Computed values

With PBEsol, we obtain for TaTiHf$_{3}$NbSi$_{4}$ (space group Pm, monoclinic) a B$_{0}$ of 173 GPa.
With HISS, we obtain for CoIr$_{7}$ (space group Fm$\bar{3}$m, cubic) (remark: without LO-TO splitting) an ω$_{max}$(Γ) of 237 cm-1.
Calculations on Sc$_{2}$O (space group P4/nmm, tetragonal) with PBEsol yield a mean density of states in a window of roughly ±0.2 eV centred on E$_{F}$ of 0.764 states/eV per atom.
With rVV10, we obtain for AgGeSeS$_{2}$ (space group C2/m, monoclinic) (+1.5% biaxial strain in the (001) plane) a calculated E$_{gap}$ of 0.00 eV.
Calculations on WGeSi (space group F222, orthorhombic) with PBEsol yield a B$_{0}$ of 209 GPa.
With PET-MAD-S 1.6 (machine-learned potential), we obtain for Cs2AgNbSe4 (space group Fddd) a V/N of 35.7 Å^3/atom. In experiments on Cs2AgNbSe4 (Fddd), the volume is 34.89 Å³/atom (diffraction).
With LDA, we obtain for Mg5Se2Te3 (space group I-4m2) (+1.6% uniaxial strain along [001]) a V/N of 30.1 Å^3/atom.
Calculations on Rb$_{2}$PdH$_{6}$ (space group Fm$\bar{3}$m, cubic) (+1.6% uniaxial strain along [110], other dimensions held) with PBEsol yield a static relative permittivity of 6.0.